First-principles data

When FeNi$_7$Ge$_8$Te$_8$O$_{48}$ (P-3) is calculated with r²SCAN+U, the density is 6.15 g/cm³ and the energy above competing phases is 25 meV/atom. When In$_3$CaSr$_2$Na$_3$O$_9$ (C2) is calculated with r²SCAN, the energy of formation is -2.26 eV/atom. We ran r²SCAN on Na2NbIO7 (Imma) and found that its electron self-trapping energy is 0.84 eV and its depth of the self-trapped electron's level is 2.49 eV. When TlLa$_2$ (Pnma) is calculated with r²SCAN, the volume is 33.3 Å³/atom. We ran r²SCAN on ThAs2 (Pnma) and found that its shear modulus is 56 GPa and its Young's modulus is 141 GPa. We ran r²SCAN on Al$_2$Cu$_3$ (Cmcm) and found that its energy of formation is -0.23 eV/atom. In experiments on Al2Cu3 (phase not stated), the formation enthalpy is -26.2 kcal/mol, or -0.227 eV/atom (298 K). When VCs$_3$Se$_4$ (Pnma) is calculated with HSE06, the calculated least direct gap is 2.40 eV and the calculated band gap with spin-orbit coupling is 2.36 eV. We ran r²SCAN on a Hf$_2$CuCS$_2$(01-12) slab (P3m1) (slab: large) and found that its adsorption energy of F by r2SCAN is -1.99 eV. When Chevrel-phase Mo$_6$YS$_8$ (R-3) is calculated with r²SCAN, the volume is 18.2 Å³/atom. When TiSrO$_3$ (R-3c) is calculated with r²SCAN, the volume is 11.9 Å³/atom. Measurements on TiSrO3 (Pm-3m) find a volume of 11.91 Å³/atom (diffraction). We ran r²SCAN on Ca$_4$As$_2$Se (I-42d) and found that its density is 3.65 g/cm³, its energy above competing phases is -5 meV/atom and its cohesive energy is 4.03 eV/atom. When a GeSi$_5$C$_6$(0001) slab (P31m) is calculated with r²SCAN+rVV10 (remark: may be polar), the surface energy is 3.91 J/m2. We ran r²SCAN on a ZnH$_2$O(210) slab (P2$_1$3) and found that its surface energy is 0.25 J/m2. When a ZnCdHg$_2$Te$_4$(102) slab (I-42m) is calculated with r²SCAN+rVV10, the surface energy is 0.33 J/m2. We ran r²SCAN on Bi$_2$PtPd (Cmcm) and found that its net moment is 0.00 μB/atom. We ran r²SCAN on a Ga$_4$PtCs$_6$S$_{10}$(01-1) slab (P-1) and found that its ionization energy is 3.48 eV. When Ti$_4$SiSb$_2$ (I4/mcm) is calculated with r²SCAN, the energy of formation is -0.69 eV/atom. We ran r²SCAN on W$_3$Ta (Immm) and found that its energy of formation is -0.09 eV/atom. We ran r²SCAN on Nb$_{11}$N$_{14}$ (R3) and found that its energy of formation is -1.20 eV/atom. We ran r²SCAN on Ni$_2$Co (R-3m) and found that its shear modulus is 95 GPa and its Young's modulus is 249 GPa. When hydrogen at an interstitial site in Ga$_{15}$Ir$_{16}$Os$_{16}$Ti$_{16}$Ge (I-43m) is calculated with r²SCAN, the binding energy of one added H atom is -1.24 eV, the volume that one added H atom takes up is 4.4 Å³ and the change of the cell's net moment with one H atom added is 0.00 μB. When GaFeCa$_2$O$_6$ (P2$_1$/c) is calculated with r²SCAN+U, the volume is 10.6 Å³/atom. We ran r²SCAN+rVV10 on SrLaBiTe (P4/mmm) and found that its density is 6.39 g/cm³, its energy above competing phases is 41 meV/atom and its cohesive energy is 4.44 eV/atom. When a Tc$_2$V$_2$Ti(103) slab (I4/mmm) is calculated with r²SCAN, the surface energy is 3.21 J/m2. When TiSi2 (I4/mmm) is calculated with r²SCAN, the energy of formation is -0.32 eV/atom. When TiSi2 (Fddd) is measured, the formation enthalpy is -170 kJ/mol (give or take 0.029, by high-temperature calorimetry). We ran HSE06 on In$_2$Cu$_2$O$_5$ (Pna2$_1$) and found that its calculated band gap is 2.48 eV. We ran r²SCAN+rVV10 on LaSr$_{12}$Ba$_4$AsS$_{16}$ (P-1) and found that its density is 3.96 g/cm³, its energy above competing phases is 25 meV/atom and its cohesive energy is 5.03 eV/atom. When Th35N36 (P4/mmm) is calculated with r²SCAN, the volume is 17.5 Å³/atom. We ran r²SCAN on Mg2TiSnO6 (R-3) and found that its shear modulus is 89 GPa and its Young's modulus is 227 GPa. We ran r²SCAN+rVV10 on a Zr$_2$ScN$_2$(01-15) slab (R-3m) and found that its work function is 3.18 eV. When Hf2MoAl3 (P63/mmc) is calculated with r²SCAN, from the Fermi surface, the mean plasma frequency is 2.57 eV. We ran r²SCAN on an AlZnCu$_2$Pt$_4$(112) slab (P4/mmm) (remark: on (112), O next to Al, H to Pt) and found that its barrier to splitting adsorbed H2O in r2SCAN is 0.45 eV and its transition-state energy for splitting H2O in r2SCAN is -0.25 eV.